{"compound": "cubic aluminum gallium arsenide (Al3GaAs4)", "space_group": "P-43m, no. 215", "method": "DFT-PBEsol", "mixing enthalpy with respect to F-43m AlAs and F-43m GaAs [meV/atom]": 2.477}
{"compound": "orthorhombic Ti2SeS", "space_group": "Pmm2, no. 25", "system": "S-site P, +1.2% biaxial strain in the (010) plane ({11-20} of the parent hexagonal lattice), 1 in 8 substituted", "method": "DFT (LDA)", "substitutional energy [eV]": 1.06}
{"compound": "B2 RuSi", "system": "(110)-oriented surface, 4.1 Å thin film", "method": "DFT (LDA)", "remark": "doubtful: it includes the strain energy of another functional's geometry", "surface formation energy [J m⁻²]": 2.23}
{"compound": "hexagonal tungsten molybdenum carbide (WMoC2)", "space_group": "P-6m2, no. 187", "method": "DFT-r2SCAN", "formation energy per atom [eV/atom]": -0.21}
{"compound": "Zn2SeTe", "space_group": "Pmn21", "system": "(100) surface, 8.3 Å film", "method": "DFT-PBEsol", "electron affinity χ [eV]": 3.48}
{"compound": "trigonal indium gallium arsenide (InGaAs2)", "space_group": "P3m1, no. 156", "system": "(11-20)-oriented surface, 4.2 Å thin film", "method": "DFT-PBE", "mean nearest-neighbour distance [angstrom]": 2.483, "vertical distance between the film's topmost and bottommost nuclei [angstrom]": 2.804, "minimum nearest-neighbour distance [angstrom]": 2.435}
{"compound": "AlBAs2", "space_group": "R3m", "method": "DFT-PBE", "length of lattice vector a [angstrom]": 3.719, "lattice constant c [angstrom]": 18.74}
{"compound": "MoW2SeS5", "system": "2D sheet", "method": "DFT-PBE", "remark": "doubtful", "ionisation energy [eV]": 5.47}
{"compound": "rhombohedral scandium niobium carbide (ScNbC2)", "space_group": "R-3m, no. 166", "system": "(11-20)-oriented surface, 6.4 Å thin film", "method": "DFT-r2SCAN", "workfunction [eV]": 3.32}
{"compound": "β-InSe", "system": "2D sheet, number of layers: 1", "method": "PBE+D3(BJ)", "theoretical electronic band gap [eV]": 1.59, "observed": "bulk InSe (P63/mmc): band gap 1.27 eV (300 K, optical absorption)"}
{"compound": "trigonal aluminum gallium nitride (Al3GaN4)", "space_group": "P3m1, no. 156", "system": "Ga-site Si (site 1 of 2), 25% Si doping", "method": "DFT-PBE", "remark": "doubtful", "total magnetic moment per cell [μB]": 0.130, "highest spin magnetic moment among all atomic sites [μB]": 0.022}
{"compound": "thortveitite-type Mg2As2O7", "method": "DFT-r2SCAN", "V/N [Å³ per atom]": 11.8, "observed": "volume 11.77 Å³/atom (diffraction)"}
{"compound": "monoclinic MgAs2O6", "space_group": "C2/m, no. 12", "method": "DFT-PBEsol", "εs": 16.0}
{"compound": "zincblende InP", "system": "(110)-oriented surface, 10.4 Å thin film", "method": "PW91", "electron affinity χ [eV]": 4.13, "observed": "electron affinity 4.38 eV (single crystal, (110) face, photoelectric threshold minus gap)"}
{"compound": "cubic Cu", "space_group": "Fm-3m, no. 225", "system": "neutral H interstitial, 27-atom cell, μi = μi(pure element)", "method": "DFT (LDA)", "remark": "doubtful: it includes the strain energy of another functional's geometry", "formation energy [eV]": 0.04}
{"compound": "hexagonal niobium molybdenum nitride (NbMoN2)", "space_group": "P-6m2, no. 187", "method": "PET-MAD-S 1.6 (machine-learned potential)", "formation energy per atom [eV/atom]": -0.88}